Calculated properties

r²SCAN gives BaP8 in P-1, No. 2 a r2SCAN electronic dielectric constant of 10.23.
r²SCAN predicts that Sr3As4 in Fdd2, No. 43 has a r2SCAN electronic dielectric constant of 9.70.
r²SCAN predicts that KCuTe in P63/mmc, No. 194 has a r2SCAN electronic dielectric constant of 6.53.
r²SCAN predicts that Al10Ge2O19 in Pm, No. 6 has a r2SCAN electronic dielectric constant of 2.76.
r²SCAN predicts that CaGaAlSe4 in P4/nbm, No. 125 has a r2SCAN electronic dielectric constant of 5.80.
r²SCAN gives SrSbF5 in Pbcm, No. 57 a r2SCAN electronic dielectric constant of 2.53.
r²SCAN gives CdZn2Te3 in Imm2, No. 44 a r2SCAN electronic dielectric constant of 7.76.
r²SCAN predicts that langasite-type La3Ga5SnO14 has a r2SCAN electronic dielectric constant of 3.80.
r²SCAN gives AgPS3 in C2/m, No. 12 a r2SCAN electronic dielectric constant of 6.31.
r²SCAN predicts that Ag2GaBS4 in I-4, No. 82 has a r2SCAN electronic dielectric constant of 6.67.
r²SCAN gives HfZr2Se6 in P-3m1 a r2SCAN electronic dielectric constant of 9.47.
r²SCAN gives lithiowodginite (LiTa3O8) a r2SCAN electronic dielectric constant of 4.72.
r²SCAN gives Ga2GeO5 in Cmcm, No. 63 a r2SCAN electronic dielectric constant of 3.66.
r²SCAN predicts that alpha-SrTa2O6 has a r2SCAN electronic dielectric constant of 4.47.
r²SCAN gives Sr3CaO4 in Pm-3m, No. 221 a r2SCAN electronic dielectric constant of 3.53.
r²SCAN predicts that PbHfO3 in I4/m, No. 87 has a r2SCAN electronic dielectric constant of 4.24.
r²SCAN predicts that Cs3Ca2F7 in I4/mmm, No. 139 has a r2SCAN electronic dielectric constant of 2.25.
r²SCAN predicts that MoS2 in P63/mmc has a r2SCAN electronic dielectric constant of 12.34. In the lab, MoS2 (P63/mmc) shows an electronic permittivity of 6.2 (single crystal, along c, oscillator fit to polarized infrared reflectance).
r²SCAN predicts that tetradymite (Bi14Te13S8) in R-3, No. 148 has a r2SCAN electronic dielectric constant of 17.58.
r²SCAN predicts that chalcopyrite CuGaTe2 has a r2SCAN electronic dielectric constant of 11.46. Experiment gives it an electronic permittivity of 8 (chalcopyrite, from refractive index squared).
r²SCAN predicts that BaSrLuBiO6 in Pc, No. 7 has a r2SCAN electronic dielectric constant of 4.51.
r²SCAN gives AgMg2AlS4 in Pmn21, No. 31 a r2SCAN electronic dielectric constant of 4.42.
r²SCAN predicts that SrGa2As2 in P2/m, No. 10 has a r2SCAN electronic dielectric constant of 11.59.
r²SCAN gives AgCu3In4Te8 in P1 a r2SCAN electronic dielectric constant of 11.41.
r²SCAN gives chalcopyrite AgAlTe2 a r2SCAN electronic dielectric constant of 7.60.
r²SCAN predicts that GaAl4Sb5 in Imm2, No. 44 has a r2SCAN electronic dielectric constant of 10.92.
r²SCAN gives wurtz-stannite Cu2MgSiSe4 a r2SCAN electronic dielectric constant of 7.05.
r²SCAN predicts that Ag2HgGeSe2S2 in C2 has a r2SCAN electronic dielectric constant of 8.66.
r²SCAN predicts that wurtzite LiBr in P63mc, No. 186 has a r2SCAN electronic dielectric constant of 2.68. Measurements on LiBr (Fm-3m) find an electronic permittivity of 3.22 (low temperature).
r²SCAN gives BaSn3O4 in P-62c, No. 190 a r2SCAN electronic dielectric constant of 5.50.
r²SCAN gives spinel ZnIn2O4 a r2SCAN electronic dielectric constant of 4.22.
r²SCAN predicts that Rb2UO4 in I4/mmm, No. 139 has a r2SCAN electronic dielectric constant of 3.62.